Simulation summary

Q: What does LDA give for rhombohedral lead cadmium tin sulfide Pb2CdSnS4 (R-3m, no. 166)?
A: The volume per atom is 22.9 Å^3/atom.

Task: estimate the vdW-DF-C09 result for cubic methane (I-43m, no. 217) (at 2 gigapascals).
Answer: volume per atom 6.8 Å^3/atom

Q: What does r²SCAN give for tetragonal Ge1 Si1 Ta2 Ti2 (P4mm, no. 99)?
A: The volume per atom is 15.8 Å^3/atom.

Q: What does GGA-PBEsol give for monoclinic intermetallic Mg2AgZnHg2 (C2/m, no. 12)?
A: The volume per atom is 19.5 Å^3/atom.

When Cu (Fm-3m) is measured, the volume is 11.81 Å³/atom (diffraction).
Task: estimate the r²SCAN result for hcp Cu (P63/mmc).
Answer: volume per atom 11.5 Å^3/atom

Q: What does r²SCAN give for tetragonal ordered Rb1.5K0.5O (P-4m2, no. 115)?
A: The volume per atom is 24.7 Å^3/atom.

Task: estimate the r²SCAN result for TiPd5P (P4/mmm).
Answer: volume per atom 14.9 Å^3/atom

Q: What does HSE give for tetragonal As1 Br2 Ca3 I1 (P4/mmm, no. 123)?
A: The volume per atom is 31.6 Å^3/atom.

Q: What does PBEsol+D3(BJ) give for rhombohedral Cd1 S2 Se1 Zn2 (R3m, no. 160)?
A: The volume per atom is 21.2 Å^3/atom.

Task: estimate the r²SCAN result for rhombohedral strontium lutetium oxide Sr3Lu4O9 (R3, no. 146).
Answer: volume per atom 15.3 Å^3/atom

Task: estimate the PET-OMat-S (machine-learned potential) result for hexagonal B1 C1 Ti1 (P6_3/mmc, no. 194).
Answer: volume per atom 8.1 Å^3/atom

Q: What does LDA give for tetragonal intermetallic AgPdSn2 (P4/mmm, no. 123) (remark: doubtful: it relaxed to a cell whose proportions differ from the given one's by over 8%)?
A: The volume per atom is 19.4 Å^3/atom.

Task: estimate the GGA-PBEsol result for rhombohedral intermetallic NiZn5 (R32, no. 155).
Answer: volume per atom 12.9 Å^3/atom

Q: What does LDA give for Cr3Si-type Mo3Al?
A: The volume per atom is 14.6 Å^3/atom.

Q: What does GGA-PBEsol give for rhombohedral palladium platinum arsenide PdPt3As8 (R-3, no. 148)?
A: The volume per atom is 17.9 Å^3/atom.

Q: What does LDA give for rhombohedral tellurium disulfide (R-3m, no. 166) (biaxial ε_∥ = -2%, (0001) plane)?
A: The volume per atom is 23.0 Å^3/atom.